Computed values

Compound; Symmetry; Case; Method; Computed smallest valence-to-conduction band gap at the same k-point [eV]; expt.
BBe2F2O3Rb; R32; uniaxial [0001] strain of -3%; mBJ; 9.904; unstrained BBe2F2O3Rb (R32): optical gap 7.75 eV (UV absorption edge)